Simulation summary

According to r2SCAN, CaC2-III (C2/m) has an energy relative to the R-3m structure of -51.87 meV/atom.
According to PBE, AuAg3 (Cmmm) has a volume of 17.8 Å³ per atom.
According to PBE, LiAgO (P-42m) has a volume of 15.0 Å³ per atom.
At the PET-MAD-S 1.6 (machine-learned potential) level, zinc-blende InP (F-43m) shows a volume of 25.7 Å³ per atom. Measurements on InP (F-43m) find a volume of 25.27 Å³/atom (diffraction).
At the PBE level, TiMoRu2 (P4/mmm) shows a formation energy of -0.27 eV per atom.
According to PBE, an isolated sheet of GeBiSbSe4 (remark: doubtful) has an electron affinity of 5.47 eV.
According to PBEsol, SbAlPAs (Pmm2) has a formation energy of -0.07 eV per atom.
At the LDA level, MoAl2 (P4/mmm) (+1.5% biaxial strain in the (001) plane, other dimensions held) shows a density of states within about 0.2 eV of the Fermi level of 0.516 states/eV per atom and a mean Fermi velocity of 4.008 10⁵ m/s.
According to PBEsol, BaTaSbO6 (F-43m) (in the unit cell of SrTaSbO6) (remark: doubtful) has a hole mass (harmonic mean over directions) of 1.408 m_e.
According to PBE, rhombohedral Al4C3 ((11-20) biaxial strain, ε = +1.5%) has a volume of 11.8 Å³ per atom. Experimentally, unstrained Al4C3 (R-3m) has a volume of 11.42 Å³/atom (diffraction).
At the HSE06 level, SiGe (P-3m1) (remark: doubtful: the step to a band edge, which was taken from another method's bands, may not hold here) shows a calculated band gap of 0.76 eV. In the lab, Si0.5Ge0.5 (alloy, amorphous) shows an optical gap of 1.45 eV (film, hydrogenated a-Si,Ge:H, about 50 at.% Ge, glow discharge, Tauc plot).
According to PBEsol, Na2HgSiO4 (C2221) has an electron effective mass of 0.46 electron masses.
According to r2SCAN, AgCuAl (P3m1) (under an applied pressure of 6 GPa) has a lowest optical phonon at the zone centre (negative if imaginary) of 86.28 cm⁻¹.
According to PET-OMat-S (machine-learned potential), PbZrO3 (Amm2) (remark: without LO-TO splitting) has a highest zone-center phonon of 534 cm⁻¹.
According to PBEsol, SiSn (Cm) ((010) biaxial strain, ε = +2%) has a volume of 27.5 Å³ per atom.
At the SevenNet-l3i5+D3(BJ) (machine-learned potential) level, Cu2InAlO4 (P-3m1) shows an elastic constant C44 of 25.17 GPa.